r2SCAN+rVV10 gives MgAl2Te3Se (P1) a Te rms displacement from equilibrium along a, ⟨u_a²⟩^(1/2), at 298 K of 0.114 Å, a r.m.s. amplitude of vibration of tellurium parallel to the b axis at 298 K of 0.116 Å, a u$_{rms}$ of Te along c at 298 K of 0.118 Å, a Se rms displacement from equilibrium along a, ⟨u_a²⟩^(1/2), at 298 K of 0.118 Å, a r.m.s. amplitude of vibration of selenium parallel to the b axis at 298 K of 0.115 Å and a u$_{rms}$ of Se along c at 298 K of 0.108 Å. DFT (r2SCAN) gives PdPtCu$_{6}$ (P4/mmm) a zz component of the Pt electric-field-gradient tensor in its principal axis system of -0.41 ×10²¹ V/m² and an asymmetry parameter of the electric field gradient at Pt of 0.00. HSE06 + spin-orbit coupling predicts that free carriers (electrons) in YCuS$_{2}$ (P2$_{1}$2$_{1}$2$_{1}$) has a maximum S²σ/τ at 900 K of 49 ×10¹⁰ W/(m K² s). r2SCAN with HSE06 band edges gives Nb substituting for Zr (NbZr) in ferroelectric orthorhombic zirconia a (+/0) donor level above the valence band of 4.00 eV, a (+/0) donor level below the conduction band of 1.49 eV and a (0/-) acceptor level above the valence band of 4.36 eV. r2SCAN+rVV10 shifted to the HSE06 gap predicts that NaAg$_{2}$HfF$_{8}$ (P2/m) has a direct-transition absorption coefficient α(589 nm) of 0.0061 per μm and a η$_{max}$ of an ideal 0.5 μm thick solar cell (direct transitions only) of 15.8 %. DFT (r2SCAN) predicts that Pt$_{2}$Cu$_{5}$Zn (Pbam) has a zz component of the Pt electric-field-gradient tensor in its principal axis system of -4.43 ×10²¹ V/m² and an asymmetry parameter of the electric field gradient at Pt of 0.09. r2SCAN+rVV10 with HSE06 band edges predicts that a 1T-TaS$_{2}$ contact to 1L-Bi$_{2}$Se$_{3}$ (remark: this method failed a lab check: a barrier's change between two contacts, against spectra) has an electron barrier height of -0.335 eV. DFT (r2SCAN) predicts that K$_{2}$BaHgF$_{6}$ (P2$_{1}$/c) has a zz component of the Hg electric-field-gradient tensor in its principal axis system of 6.83 ×10²¹ V/m², an asymmetry parameter of the electric field gradient at Hg of 0.24, a magnitude of the Hg quadrupole coupling constant of 63.9 MHz and a highest NQR transition frequency for Hg of 32.3 MHz. r2SCAN + spin-orbit coupling predicts that Mn(SO$_{2}$)$_{2}$(AsF$_{6}$)$_{2}$ (Fdd2) has a magnetic anisotropy constant K of 0.0049 MJ/m³. DFT (r2SCAN) predicts that Au-197 Moessbauer spectrometry of SrAuZn (Pnma) has an electric quadrupole splitting at the gold nucleus of 1.38 mm/s, a zz component of the Au electric-field-gradient tensor in its principal axis system of 13.0 ×10²¹ V/m² and an asymmetry parameter of the electric field gradient at Au of 0.11. r2SCAN+U shifted to the HSE06 gap gives LiAg2MnCl6 (P1) a direct-transition absorption coefficient α(589 nm) of 6.7 per μm. hybrid DFT (HSE06) gives an Al–Al defect pair (AlGe–AlGe) in diamond-cubic germanium (Fd$\bar{3}$m) a pairing energy (Fermi energy at the valence band edge, positive if bound) of -0.49 eV and a pairing energy (neutral defects, positive if bound) of -0.49 eV. DFT (r2SCAN) gives CsYb$_{2}$F$_{7}$ (Cmmm) a shortest Yb–F bond length of 2.16 Å and a shortest Cs–F bond length of 3.05 Å. HSE06 + spin-orbit coupling predicts that holes in Bi$_{4}$In$_{2}$S$_{9}$ (P$\bar{3}$c1) has a thermopower S with 1e+21 carriers/cm³ at 300 K of 18 μV K⁻¹. DFT (r2SCAN) predicts that Ca3Al2Si3O12 (Ia-3d) (at 600 K) has a median mean free path Λ of thermal energy carriers of 28 nm, a median heat-carrier speed of 5.2 km/s and a median relaxation time of heat-carrying phonons of 5.6 ps. r2SCAN+rVV10 shifted to the HSE06 gap predicts that C16H8Cl2N2O2S2 (P-1) has a direct-transition absorption coefficient α(589 nm) of 13 per μm. DFT (r2SCAN) predicts that Ir-193 Moessbauer spectrometry of Sc$_{4}$Ir$_{2}$Pt (R$\bar{3}$m) has an electric quadrupole splitting at the iridium nucleus of -0.30 mm/s, a zz component of the Ir electric-field-gradient tensor in its principal axis system of -1.94 ×10²¹ V/m² and an asymmetry parameter of the electric field gradient at Ir of 0.00. r2SCAN + spin-orbit coupling gives MnPt$_{5}$Bi (P4/mmm) a magnetic anisotropy constant K of -0.23 MJ/m³ and an E$_{MCA}$ of -0.18 meV per magnetic atom. r2SCAN+rVV10 predicts that AgCuPSe$_{4}$ (I$\bar{4}$) has a single-axis rms displacement u$_{rms}$ (Ag, 298 K) of 0.191 Å, a single-axis rms displacement u$_{rms}$ (Cu, 298 K) of 0.150 Å, a single-axis rms displacement u$_{rms}$ (P, 298 K) of 0.126 Å and a single-axis rms displacement u$_{rms}$ (Se, 298 K) of 0.149 Å. r2SCAN + spin-orbit coupling predicts that Hf$_{2}$Ti$_{3}$Fe$_{2}$ (C2/m) has a magnetic anisotropy constant K of 0.18 MJ/m³ and an E$_{MCA}$ of 0.065 meV per magnetic atom. hybrid DFT (HSE06) gives holes in antiperovskite Dy$_{3}$AlC a maximum S²σ/τ at 300 K of 6.1 ×10¹⁰ W/(m K² s), a maximum S²σ/τ at 600 K of 21 ×10¹⁰ W/(m K² s) and a maximum S²σ/τ at 900 K of 30 ×10¹⁰ W/(m K² s). DFT (r2SCAN) predicts that V$_{5}$Ge$_{2}$Si (I4/mcm) (remark: The state that began with all its spins parallel has lost its moments, and lies 6.4 meV per spin above this order in r2SCAN, which is far less than parallel spins do in the model. So its spins don't follow the model, and none of these values can be relied on) has a minimum spin-wave velocity of 110 km/s. r2SCAN + spin-orbit coupling predicts that FeNi$_{3}$Ga$_{2}$ (P$\bar{3}$m1) has an orbital moment of Fe for c-axis magnetisation of 0.040 μB and a m$_{orb}$(Fe) for M ∥ a of 0.045 μB. hybrid DFT (HSE06) gives a P monovacancy (VP) in chalcopyrite BeGeP$_{2}$ a (+/0) donor level above the valence band of 0.56 eV, a (+/0) donor level below the conduction band of 1.06 eV, a (0/-) acceptor level above the valence band of 1.08 eV and a (0/-) acceptor level below the conduction band of 0.54 eV. Experimentally, AgSbO3 (Fd-3m) has a band gap of 2.3 eV (powder, spectroscopic ellipsometry). G₀W₀@r2SCAN gives pyrochlore silver antimonate (with r2SCAN cell and atomic positions) a calculated VBM–CBM gap of 2.71 eV. r2SCAN with HSE06 band edges predicts that an interstitial H atom (H$_{i}$) in Ba$_{2}$VN$_{3}$ (Cmce) (Δμ at the growth limit of lowest defect ΔH$_{f}$) has a formation energy for E$_{F}$ in the middle of the band gap of 0.39 eV. r2SCAN+rVV10 gives Cs$_{2}$TlTa$_{6}$Cl$_{18}$ (R$\bar{3}$) a shortest Ta–Cl bond length of 2.45 Å, a shortest Tl–Cl bond length of 3.11 Å and a shortest Cs–Cl bond length of 3.36 Å. PBE0 gives a Ca–N defect pair (CaLa–NO) in rhombohedral lanthanum aluminate (remark: the host may rearrange around Ca_La–N_O(+1)) a (2+/+) double donor level above the valence band of 1.82 eV and a (+/-) transition level above the valence band of 2.11 eV. DFT (r2SCAN) predicts that Rh$_{8}$Pt$_{2}$Sn (C2/m) has a zz component of the Pt electric-field-gradient tensor in its principal axis system of -1.67 ×10²¹ V/m² and an asymmetry parameter of the electric field gradient at Pt of 0.14. DFT (r2SCAN) predicts that Zr$_{2}$MnIr (P4/mmm) has a zz component of the Ir electric-field-gradient tensor in its principal axis system of -8.06 ×10²¹ V/m², an asymmetry parameter of the electric field gradient at Ir of 0.00, a magnitude of the Ir quadrupole coupling constant of 159 MHz and a highest NQR transition frequency for Ir of 79.5 MHz. DFT (r2SCAN) gives SrLaIr$_{4}$ (F$\bar{4}$3m) a stiffness matrix element C$_{44}$ of 46.0 GPa. DFT (r2SCAN) gives a neutral Ir monovacancy (VIr) in bismuth iridate pyrochlore (Ir-rich growth conditions) a defect formation energy without geometry optimisation of 5.96 eV.